Computed values

PBEsol predicts that CsKPdI2Cl2 (P2/m) has a cell volume per atom of 36 A^3/atom. r2SCAN predicts that TiRh2Ge2 (I4/mmm) has a cell volume per atom of 16 A^3/atom. PET-OMAD-S (machine-learned potential) gives BeO2 (Pa-3) (+1% biaxial strain in the (001) plane) a cell volume per atom of 7 A^3/atom. LDA gives ordered Sc0.25Ga0.25Al0.5N (P3m1) (-1.5% strain applied along the [0001] axis) a cell volume per atom of 11 A^3/atom. PET-OMat-S (machine-learned potential) gives Rh2Sn3Pb (Fmm2) a cell volume per atom of 21 A^3/atom. r²SCAN+D3(BJ)-ATM predicts that Na2BaPtO4 (I-4m2) has a cell volume per atom of 15 A^3/atom. LDA predicts that wurtzite MgTe (P63mc) (-1.5% biaxial strain in the (0001) plane) has a cell volume per atom of 32 A^3/atom. In experiments on unstrained MgTe (P63mc), the volume is 32.42 Å³/atom (diffraction). PBEsol gives Ca2CN2F2 (P-3m1) a cell volume per atom of 14 A^3/atom. PET-MAD-S 1.6 (machine-learned potential) gives TaAlRu3 (Cmcm) a cell volume per atom of 14 A^3/atom. r2SCAN predicts that RhCoP (F-43m) has a cell volume per atom of 13 A^3/atom. r2SCAN predicts that CdP2 (I4122) has a cell volume per atom of 22 A^3/atom. In experiments on CdP2 (Pna21), the volume is 23.07 Å³/atom (diffraction). PBEsol gives Sr2Al3 (Fdd2) a cell volume per atom of 27 A^3/atom. PBEsol gives Ra2AuInO4 (P4/mmm) (+0.75% (110) biaxial strain) a cell volume per atom of 19 A^3/atom. HSE06 gives Hg6ZnS2Se5 (R3m) a cell volume per atom of 28 A^3/atom. rVV10 predicts that ordered HfSe1.5Te0.5 (Cm) has a cell volume per atom of 27 A^3/atom. PBEsol predicts that VMn2Al (I4/mmm) (remark: doubtful) has a cell volume per atom of 12 A^3/atom. LDA gives GaI2 (C2/m) a cell volume per atom of 37 A^3/atom. Experimentally, GaI2 (R3c) has a volume of 39.97 Å³/atom (diffraction). r²SCAN-L predicts that half-Heusler TiCoSb (F-43m) has a cell volume per atom of 17 A^3/atom. PET-MAD-S 1.6 (machine-learned potential) predicts that Mg2Pt6B (Fm-3m) has a cell volume per atom of 15 A^3/atom. r2SCAN gives B3AlN2As2 (Cm) a cell volume per atom of 11 A^3/atom. MACE-MPA-0 (machine-learned potential) gives Pt2AsTe (P-6m2) a cell volume per atom of 20 A^3/atom. PBEsol gives chalcostibite CuSbS2 (-0.5% (001) biaxial strain) a cell volume per atom of 20 A^3/atom. Experimentally, unstrained CuSbS2 (Pnma) has a volume of 20.69 Å³/atom (diffraction). PET-OMAD-S (machine-learned potential) gives ordered Al0.5Ga1.5S3 (P1) a cell volume per atom of 21 A^3/atom. PBEsol predicts that LaScO3 (R-3) has a cell volume per atom of 14 A^3/atom. Experimentally, LaScO3 (Pnma) has a volume of 13.31 Å³/atom (diffraction).